First-principles data

Compound; Space group; System; measured; Theory; Remark; Result
L12 MnNi3; Pm-3m; +1% uniaxial strain along [001]; unstrained MnNi3 (Pm-3m): volume = 11.60 Å³/atom (diffraction); PET-OMat-S (machine-learned potential); -; average volume per atom 11.3 A^3/atom
MoGeO2; C2/m; (010) plane strained biaxially by -1%; -; LDA; -; "mean magnitude of the group velocity on the Fermi surface 6.170 10⁵ m/s; half-trace of the in-plane stress tensor (compression negative) -3.292 GPa"
LaZr3; Pmm2; -; -; r²SCAN; doubtful; electrical resistivity at 300 K 125.8 micro-ohm cm
OsRuAs4; P2/m; -; -; LDA; -; enthalpy of formation -0.33 eV/atom
YPdCdGe2; I-4m2; -; -; HSE06; -; bulk modulus K 98 GPa
FeRu3Ga12; Amm2; (001) plane strained biaxially by +1.2%; -; PET-MAD-S 1.6 (machine-learned potential); without LO-TO splitting; highest phonon wavenumber at q = 0 (without LO–TO splitting) 315 1/cm
SrTl2O2; R-3m; -; -; r2SCAN+D3(BJ); -; average volume per atom 20.6 A^3/atom
In4GaAs3Sb2; R3m; under an applied pressure of 3 GPa; -; r²SCAN; -; average volume per atom 28.5 A^3/atom
CsRbZn2I6; Cm; -; -; r²SCAN; -; enthalpy of formation -1.29 eV/atom
MgHg2Te3; Imm2; under an applied pressure of 4 GPa; -; PET-OMat-S (machine-learned potential); without LO-TO splitting; highest phonon wavenumber at q = 0 (without LO–TO splitting) 279 1/cm
2H-YCuO2; P63/mmc; -; -; r²SCAN; -; average volume per atom 15.3 A^3/atom
MgGa2GeN4; I-42m; ε = -1.5% along [001], all other strain components zero; -; r²SCAN; -; minimum optical phonon frequency ω_min at the Γ point (imaginary modes negative) 210.0 1/cm
Zr4AlGe; I422; -; -; HSE06; without LO-TO splitting; highest phonon wavenumber at q = 0 (without LO–TO splitting) 321 1/cm
MnCoNi10; C2/m; -; -; r2SCAN+rVV10; -; enthalpy of formation -0.07 eV/atom
Ga2TeS; C2/m; -; -; LDA; -; computed band gap 0.53 eV
CsCu2BiCl6; R-3; under an applied pressure of 1 GPa; -; r²SCAN; -; "average ε_∞ 3.381; static refractive index n(0) averaged over directions 1.839; refractive index difference n_e − n_o -0.294"